First-principles data

| formula | space group | system | functional | remark | result | experiment |
|---|---|---|---|---|---|---|
| RbLiTlSb | R3m | - | PET-OMat-S (machine-learned potential) | - | lowest Γ-point phonon frequency excluding acoustic modes (imaginary reported as negative) 49.75 cm-1; orientation-averaged phonon thermal conductivity at 300 K 0.554 W/m-K; κL perpendicular to c at 300 K 0.694 W/m-K; c-axis component of the lattice thermal conductivity tensor at 300 K 0.273 W/m-K; mean phonon thermal conductivity κph at 300 K, excluding phonon-isotope scattering 0.564 W/m-K | - |
| ordered Hg0.8Cd0.2Se0.2Te0.8 | R3m | +1.2% shear strain between [11-20] and [0001] | DFT-PBEsol | - | strain energy 0.175 meV atom⁻¹; τ 0.140 GPa | - |
| ordered WSi0.25Ge1.75 | Imm2 | - | DFT-PBEsol | - | longitudinal sound velocity vl (polycrystalline) 5.780 km/s; vt (polycrystal) 3.571 km/s; elastic Debye temperature θD 478.5 K | - |
| MoZrN | P4/nmm | -1% uniaxial strain along [110] | DFT-PBEsol | - | bulk resistivity at room temperature 17.3 μΩ·cm | - |
| BaCaOSe | P63mc | on the lattice of BaCaOS | DFT-r2SCAN | - | average nearest-neighbour interatomic distance 2.402 Å; mean Se-site bond distance (CN = 3) 2.767 Å | - |
| InAlGa2TeSe3 | Cm | - | rVV10 | - | lowest Γ-point phonon frequency excluding acoustic modes (imaginary reported as negative) 44.27 cm-1 | - |
| WC-type NbN | - | - | DFT-PBEsol | - | length of lattice vector a 2.935 Å; c lattice constant 2.857 Å; calculated density 8.331 g cm⁻³; average nearest-neighbour interatomic distance 2.216 Å; shortest bond length from N to its first coordination sphere 2.216 Å; largest N–ligand distance in the first coordination shell 2.216 Å | a = 2.95, c = 2.772 Å (WC type, N-deficient, NbN0.80-NbN0.90); NbN (cubic, Fm-3m): density = 8.47 g/cm³ (298 K) |
| RbZn4P3 | R-3m | - | PBEsol+U | - | calculated band gap 0.51 eV | - |
| Pt4Ir | I4/m | +2% uniaxial strain along [110], other dimensions held | DFT-HSE06 | without LO-TO splitting | maximum zone-center phonon frequency (no LO-TO splitting) 172 cm-1 | - |
| InYO3 | P63/mmc | on the lattice of LaInO3 | MACE-MPA-0 (machine-learned potential) | without LO-TO splitting | maximum zone-center phonon frequency (no LO-TO splitting) 569 cm-1 | unstrained InYO3 (P63cm): highest zone-centre phonon = 611 cm⁻¹ (powder, 295 K, Raman) |
| InRbSbH | P3m1 | on the lattice of RbGaSbH | HSEsol | - | calculated band gap 1.81 eV | - |
| Rh3Y2Ge | R-3m | - | DFT-PBEsol | - | ΔEf -0.90 eV per atom | - |
| NaYS2 | P2/m | - | DFT-r2SCAN | - | ΔEf -2.10 eV per atom | - |
| WC2 | R-3m | - | DFT-r2SCAN | - | ΔEf 1.21 eV per atom | - |
| ordered Hf0.5Zr0.5GeO4 | Cm | at 20 GPa | DFT-HSE06 | - | V/N 11.2 A^3/atom | - |
| Al2SSe2 | Imm2 | - | PET-MAD-S 1.6+D3(BJ) (machine-learned potential) | - | polycrystalline shear modulus in the Voigt-Reuss-Hill approximation 23.72 GPa; VRH-averaged elastic modulus E 58.55 GPa; ν_VRH 0.234; longitudinal sound velocity vl (polycrystalline) 4.468 km/s; vt (polycrystal) 2.632 km/s; elastic Debye temperature θD 302.5 K | - |
| LaSbO4 | I41/a | - | rev-vdW-DF2 | - | ΔEf -2.52 eV per atom | - |
| Mg2YNbO6 | R3 | - | optB86b-vdW | doubtful | electron effective mass m* 2.09 m_0 | - |
| Al6Pt4RhNi | I4/mmm | - | PET-OMat-S (machine-learned potential) | without LO-TO splitting | maximum zone-center phonon frequency (no LO-TO splitting) 337 cm-1 | - |
| Pb2Sn2SeTe3 | R3m | - | MACE-MPA-0 (machine-learned potential) | - | ΔEf -0.40 eV per atom | - |
| ordered Mg0.75Zn0.25O | Pmm2 | at 8 GPa | DFT-PBEsol | - | calculated direct band gap 3.060 eV | - |
| PtGe2 | Pnnm | +3.6% uniaxial strain along [001], other dimensions held | DFT-r2SCAN | - | lowest Γ-point phonon frequency excluding acoustic modes (imaginary reported as negative) 80.78 cm-1 | - |
| Ir4TiMg3 | P4/mmm | - | BEEF-vdW | - | N(E) within ~0.2 eV of EF 0.400 states/eV per atom | - |
| ZnHfAl | I4mm | - | DFT-HSE06 | - | ΔEf -0.21 eV per atom | - |
| InCsBr2 | R-3m | +2.25% biaxial strain in the (0001) plane | BLYP | - | V/N 48.3 A^3/atom | - |
| HfSe2BrCl | P1 | - | HSE06+D3(BJ) | - | calculated band gap 2.27 eV | - |
| L12 Ni3Cr | - | -2% uniaxial strain along [001] | LAK | - | N(E) within ~0.2 eV of EF 0.981 states/eV per atom; ⟨vF⟩ 2.291 10⁵ m/s; DOS spin polarization near EF 50.81 %; largest on-site spin moment 2.757 μB | - |
| La2CoNiO6 | R-3 | - | r²SCAN+SOC | - | net spin moment 0.29 Bohr magnetons per atom | - |
| AlCdCuS3 | Cm | +2% biaxial strain in the (001) plane, other dimensions held | DFT-PBEsol | - | calculated band gap 0.57 eV | - |
| NbOClBr2 | C2 | -2.4% uniaxial strain along [100], other dimensions held | r²SCAN+D3(BJ) | - | calculated direct band gap 2.345 eV | - |
| pyrochlore Sc2Si2O7 | Fd-3m | - | DD-RSH-CAM | - | calculated band gap 7.56 eV | - |
| Hf2NbTe2 | I4/mmm | - | optB88-vdW | without LO-TO splitting | maximum zone-center phonon frequency (no LO-TO splitting) 223 cm-1 | - |